Calculated properties

Ru3Rh (Pm-3m, #221) was studied in r²SCAN, where its energy of formation equals 0.1 eV/atom. Within PET-OMat-S (machine-learned potential), SrAg2PbGe (Imm2, #44) (same cell size and shape as SrAg2GaGe) (remark: without LO-TO splitting) is found to have a top optical phonon of 241 cm-1. tetragonal YC2 (+1% axial strain in the [110] direction) was studied in HSE, where its volume equals 14 Å³/atom. Experiment gives unstrained YC2 (I4/mmm) a volume of 13.95 Å³/atom (diffraction). Sn4Ge7Si (P3m1) (-2% biaxial strain in the (0001) plane) was studied in MACE-MPA-0 (machine-learned potential) (remark: without LO-TO splitting), where its top optical phonon equals 324 cm-1. Within r²SCAN, ScTiP2 (R-3m, #166) (P = 15 GPa) is found to have a volume of 15 Å³/atom. SrCuSi (P6_3/mmc, #194) was studied in LDA+SOC (remark: doubtful: the average over energy may be far from the value at the Fermi level itself, and can even change the other way), where its density of states within about 0.2 eV of the Fermi level equals 0.693 states/eV per atom. Within r²SCAN, Pb3SnSe4 (R-3m, #166) (remark: without LO-TO splitting) is found to have a top optical phonon of 156 cm-1. W2IrCo (P4/mmm, #123) was studied in HSE, where its volume equals 14 Å³/atom. Zn5AuCu2 (I4/mmm, #139) was studied in rev-vdW-DF2, where its density of states within about 0.2 eV of the Fermi level equals 0.237 states/eV per atom. Ag3Al5 (P2/m) was studied in GGA-PBEsol, where its elastic Debye temperature equals 338.5 K. Ru6GeSi2 (P-62m, #189) was studied in GGA-PBEsol (remark: without LO-TO splitting), where its top optical phonon equals 457 cm-1. BaInSiH (P3m1, #156) was studied in PET-OMAD-S (machine-learned potential), where its shear modulus (Hill average) equals 32.38 GPa, its Young's modulus (Hill average) equals 78.65 GPa, its elastic constant C11 equals 110.9 GPa, its elastic constant C12 equals 34.10 GPa, its elastic constant C13 equals 25.45 GPa and its elastic constant C33 equals 52.32 GPa. ZrV4W (F-43m, #216) was studied in GGA-PBEsol, where its phonon-limited resistivity at 300 K equals 115 μΩ cm. Within r²SCAN, In3AlP2Sb2 (Pmm2, #25) (remark: without LO-TO splitting) is found to have a top optical phonon of 357 cm-1. PbMg2S2Se (Cmc2_1, #36) was studied in GGA-PBEsol, where its mean electron mass equals 0.44 m_e. Within r²SCAN, K2YBiS4 (P2/m, #10) (+1.5% axial strain in the [100] direction) is found to have an energy relative to the unstrained cell of 1.404 meV/atom and a uniaxial stress, positive in tension of 1.135 GPa. Within r²SCAN, Hf2InB2 (Cmmm, #65) is found to have a volume of 15 Å³/atom. Within HSE, Cd4SnTe5 (Imm2) is found to have a volume of 37 Å³/atom. TaTiC (Cm, #8) (same cell size and shape as TaVC) was studied in DFT-LDA, where its density of states within about 0.2 eV of the Fermi level equals 0.719 states/eV per atom. Al5As2Sb3 (Imm2) was studied in r²SCAN, where its volume equals 27 Å³/atom. Mo2RuRh3Si2 (I4mm, #107) (-0.8% axial strain in the [110] direction) was studied in HSE, where its theoretical band gap equals 0.0 eV. CdGaSn2 (P4/mmm, #123) (same cell size and shape as InGaSn2) was studied in DFT-LDA (remark: doubtful: it relaxed to a cell whose proportions differ from the given one's by over 8%), where its density of states within about 0.2 eV of the Fermi level equals 0.454 states/eV per atom and its mean Fermi velocity equals 10.66 10⁵ m/s. Cd2Rh2Ge (C2/m, #12) was studied in N12, where its theoretical band gap equals 0.0 eV. Within optB86b-vdW, Sc2TiC2 (C2/c, #15) is found to have a density of states within about 0.2 eV of the Fermi level of 0.606 states/eV per atom. Li2SiSSe2 (Imm2, #44) was studied in r²SCAN, where its lowest optical phonon at the zone centre (negative if imaginary) equals 53.98 cm⁻¹. Within GGA-PBEsol, BaAl2Cd2 (I4/mmm, #139) is found to have a density of 5.553 g/cm³, a mean distance to the nearest neighbour of 2.918 Å, a lattice constant a of 4.577 Å, a lattice constant c of 11.88 Å and a mean distance from the Cd site to its 4 nearest neighbours of 2.763 Å. Within GGA-PBEsol, LaNiZnGe (R3m, #160) is found to have a lowest optical phonon at the zone centre (negative if imaginary) of 93.86 cm⁻¹, a resistivity from phonons at 300 K (in the basal plane) of 40.75 μΩ cm, a resistivity from phonons at 300 K (along c) of 90.29 μΩ cm, an electron-phonon coupling constant λ of 0.772 and an electrons' mean free path at 300 K of 3.590 nm. InGa5ScSb7 (R3m, #160) was studied in r²SCAN (remark: without LO-TO splitting), where its top optical phonon equals 255 cm-1. Within HSE, NiSnF6 (R-3) is found to have a net moment of 0.2 μB/atom. CsCl-type LiPd was studied in MS-B86bl, where its density of states within about 0.2 eV of the Fermi level equals 0.378 states/eV per atom and its mean Fermi velocity equals 7.444 10⁵ m/s. Within r²SCAN, ZrMn2Ti3Nb3Au3 (Cmm2) is found to have a mean distance from Zr to its 14 nearest neighbours of 3.035 Å. Within HSE, NiAgAl2 (R3m, #160) is found to have a theoretical band gap of 0.0 eV.